Computed values

monoclinic Hf3VO8 in Cm | WC (remark: doubtful: it includes the strain energy of another functional's geometry) | ΔEf -3.16 eV atom⁻¹
monoclinic CdFeCl4 in C2/m | rev-vdW-DF2 | ΔEf -1.00 eV atom⁻¹
orthorhombic CoRuSi4 in Pmmn | r²SCAN | ΔEf -0.37 eV atom⁻¹
orthorhombic CoNi2PdSi8 in Pmm2 | LAK (remark: doubtful: it includes the strain energy of another functional's geometry) | ΔEf -0.13 eV atom⁻¹
IrPdSi2 in Pmn21 | GGA-PBE (remark: doubtful: it includes the strain energy of another functional's geometry) | ΔEf -0.60 eV atom⁻¹
MnP-type RuP | LDA (remark: doubtful: it includes the strain energy of another functional's geometry) | ΔEf -0.64 eV atom⁻¹
β-tridymite SiO2 | LDA (remark: doubtful: it includes the strain energy of another functional's geometry) | ΔEf -3.12 eV atom⁻¹; vs lab value: SiO2 (alpha quartz, P3121): formation enthalpy = -910.7 kJ/mol (single crystal, 298.15 K)
trigonal Ta2Nb3Mo in P-3m1 | LDA (remark: doubtful: it includes the strain energy of another functional's geometry) | ΔEf -0.04 eV atom⁻¹
tetragonal YInN2 in P4/mmm | vdW-DF-cx (remark: doubtful: it includes the strain energy of another functional's geometry) | ΔEf -1.07 eV atom⁻¹
tetragonal ZrO2 | GGA-PBEsol | ΔEf -3.51 eV atom⁻¹; vs lab value: ZrO2 (monoclinic, P21/c): formation enthalpy = -1100.6 kJ/mol (298 K)
trigonal GeSiO4 in P321 | rSCAN (remark: doubtful: it includes the strain energy of another functional's geometry) | ΔEf -2.37 eV atom⁻¹
monoclinic Al4GeO8 in C2/m | MACE-MPA-0+D3(BJ) (machine-learned potential) | ΔEf -2.92 eV atom⁻¹
rhombohedral BaSrF4 in R-3m | GGA-PBEsol (remark: doubtful: it includes the strain energy of another functional's geometry) | ΔEf -3.90 eV atom⁻¹
monoclinic YInAlN3 in Cm | GGA-PBE | ΔEf -0.85 eV atom⁻¹
orthorhombic Sr3As4 in Fdd2 | WC (remark: doubtful: it includes the strain energy of another functional's geometry) | ΔEf -0.97 eV atom⁻¹
α-La2S3 | LDA | ΔEf -2.35 eV atom⁻¹; vs lab value: formation enthalpy = -1184 kJ/mol
tetragonal RbCd2Hg2As3 in P-4m2 | PBEsol+D3(BJ) (remark: doubtful: it includes the strain energy of another functional's geometry) | ΔEf 0.01 eV atom⁻¹
monoclinic NbAsP in C2/m | PET-OMat-S+D3(BJ) (machine-learned potential) | ΔEf -0.60 eV atom⁻¹
Y2Zr2O7 pyrochlore | LAK (remark: doubtful: it includes the strain energy of another functional's geometry) | ΔEf -3.86 eV atom⁻¹; vs lab value: Y2Zr2O7 (Fm-3m): formation enthalpy = -985.18 kcal/mol, or -3.8838 eV/atom (298 K)
orthorhombic InGa2P2As in Imm2 | GGA-PBE | ΔEf -0.33 eV atom⁻¹
fluorite-type NiSi2 | GGA-PBE (remark: doubtful: it includes the strain energy of another functional's geometry) | ΔEf -0.34 eV atom⁻¹; vs lab value: formation enthalpy = -0.296 eV/atom
orthorhombic Ba2CaHf3O9 in Amm2 | GGA-PBE | ΔEf -3.34 eV atom⁻¹
Hf3Co2RuB3 in Amm2 | LDA | ΔEf -0.80 eV atom⁻¹
tetragonal HfTaNbC3 in I4mm | PET-MAD-S 1.6 (machine-learned potential) | ΔEf -0.86 eV atom⁻¹
rhombohedral GaSc3O6 in R3 | LDA (remark: doubtful: it includes the strain energy of another functional's geometry) | ΔEf -3.54 eV atom⁻¹
orthorhombic HfRuTiN3 in Imm2 | GGA-PBEsol | ΔEf -1.17 eV atom⁻¹
monoclinic MgV2O6 in C2/m | BLYP (remark: doubtful: it includes the strain energy of another functional's geometry) | ΔEf -2.61 eV atom⁻¹; vs lab value: formation enthalpy = -2202 kJ/mol, or -2.536 eV/atom (298 K)
In4GaP4As in Cm | PET-OMat-S+D3(BJ) (machine-learned potential) | ΔEf -0.21 eV atom⁻¹
orthorhombic CaZnSnSe4 in Aem2 | PET-MAD-S 1.6 (machine-learned potential) | ΔEf -0.99 eV atom⁻¹
Ta5As4 in I4/m | GGA-PBE (remark: doubtful: it includes the strain energy of another functional's geometry) | ΔEf -0.51 eV atom⁻¹
cubic Cs7KF8 in Fm-3m | PET-MAD-S 1.6+D3(BJ) (machine-learned potential) | ΔEf -2.92 eV atom⁻¹
trigonal Y3C2Br in P-3m1 | LDA | ΔEf -0.94 eV atom⁻¹